Simulation summary

With r²SCAN, we obtain for InScN2 (#12) ((001) in-plane biaxial strain of -2.25%, no out-of-plane cell relaxation) a computed minimum direct energy gap of 1.992 eV. Calculations on SnGeS2 (#123) with PET-OMat-S (machine-learned potential) yield a GH of 27.41 GPa, an isotropic Young's modulus in the Voigt–Reuss–Hill (VRH) scheme of 69.83 GPa, a C11 of 86.17 GPa, a C12 of 57.55 GPa, a C13 of 10.67 GPa and a C33 of 133.2 GPa. With PBE, we obtain for TbFe4C4 (P42/nmc) a lattice parameter a of 4.864 Å and a unit-cell parameter c of 6.922 Å. With PBEsol, we obtain for GaSb (uniaxially strained by +0.8% along [001]) (remark: without LO-TO splitting) a top zone-centre optical mode of 221 cm-1. In the lab, GaSb (F-43m) shows a highest zone-centre phonon of 226 cm⁻¹ (by Raman scattering, on a bulk sample).